Mg-Zr-Ni compound MgZr2Ni2 (space group P4/mbm) by DFT (r2SCAN) → cell volume per atom 17.1 Å³/atom
tetragonal InTe by DFT (r2SCAN) → cell volume per atom 33.3 Å³/atom [measured: InTe (Fm-3m): volume = 29.22 Å³/atom (diffraction)]
CeIr3B (cerium iridium boride) (space group Pm-3m) by DFT-PBE → cell volume per atom 15.5 Å³/atom
EuTa4C4N (space group R3m) by DFT (r2SCAN) → cell volume per atom 11.9 Å³/atom
ThTi2N4 (space group P212121) by DFT (r2SCAN) → cell volume per atom 14.0 Å³/atom
Ca2Rh3As (calcium rhodium arsenide) (space group R-3m) by DFT (r2SCAN) → cell volume per atom 17.5 Å³/atom
CuRhCl4 (copper rhodium chloride) (space group Imma) by DFT (r2SCAN) → cell volume per atom 21.5 Å³/atom
FrFeF3 (space group C2/c) by hybrid DFT (HSE06) → cell volume per atom 20.1 Å³/atom
GdBiI6 (gadolinium bismuth iodide) (space group P-31c) by r2SCAN+rVV10 → cell volume per atom 43.0 Å³/atom
Ba5Tl2Bi (space group I4/mcm) by r2SCAN+rVV10 → cell volume per atom 42.7 Å³/atom
Rb2Al2Se3S (space group C2/c) by HSEsol → cell volume per atom 28.1 Å³/atom
(S2Cl3)2(SO4) (space group C2) by PBE+D3 → cell volume per atom 22.7 Å³/atom
KCu2F5 (potassium copper fluoride) (space group I4/mmm) by DFT (r2SCAN) → cell volume per atom 13.1 Å³/atom
Mg4P2Te (space group Fd-3m) by DFT (r2SCAN) → cell volume per atom 24.7 Å³/atom
Li2CuO2 (lithium copper oxide) (space group Immm) by PBE+D3 → cell volume per atom 9.6 Å³/atom [measured: volume = 9.85 Å³/atom (diffraction)]
NaZnP (space group P213) by HSEsol → cell volume per atom 20.6 Å³/atom
Ca2C2S (space group P4/nmm) by DFT (r2SCAN) → cell volume per atom 18.9 Å³/atom
Na8Sr3MgNi4F24 (space group P1) by DFT (r2SCAN) → cell volume per atom 12.5 Å³/atom
LiOH (space group P4/nmm) by optB86b-vdW → cell volume per atom 8.9 Å³/atom [measured: volume = 9.08 Å³/atom (diffraction)]
RbBi3O4F2 (space group Amm2) by DFT (r2SCAN) → cell volume per atom 18.6 Å³/atom
RbMnFeS3 (rubidium manganese iron sulfide) (space group Ama2) by DFT (r2SCAN) → cell volume per atom 25.0 Å³/atom
SrBiO2Br (space group P21/m) by vdW-DF3-opt2 → cell volume per atom 22.9 Å³/atom [measured: SrBiO2Br (Cmcm): volume = 20.88 Å³/atom (diffraction)]
CsFeTiO4 (cesium iron titanium oxide) (space group Pmma) by r2SCAN+U → cell volume per atom 21.6 Å³/atom
Cs2MnTe2 (space group Ibam) by DFT (r2SCAN) → cell volume per atom 44.3 Å³/atom [measured: volume = 43.20 Å³/atom (diffraction)]
CuAc2O4 (copper actinium oxide) (space group I4/mmm) by r2SCAN+rVV10 → cell volume per atom 14.4 Å³/atom
Ag2ReI6 (silver rhenium iodide) (space group P-62m) by r2SCAN+rVV10 → cell volume per atom 32.2 Å³/atom
ScBeCH (space group P-6m2) by r2SCAN+rVV10 → cell volume per atom 7.9 Å³/atom
CeCoSi (cerium cobalt silicide) (space group P4/nmm) by DFT (r2SCAN) → cell volume per atom 18.7 Å³/atom
KBaAl2Si2 (space group P-3m1) by DFT (r2SCAN) → cell volume per atom 28.1 Å³/atom
NiMnO(PO4) (space group C2/c) by DFT (r2SCAN) → cell volume per atom 10.7 Å³/atom
La-Ru-Ga compound LaRu2Ga2 (space group I4/mmm) by DFT (r2SCAN) → cell volume per atom 18.8 Å³/atom
CsSbTe2 (space group R-3m) by r2SCAN+rVV10 → cell volume per atom 38.8 Å³/atom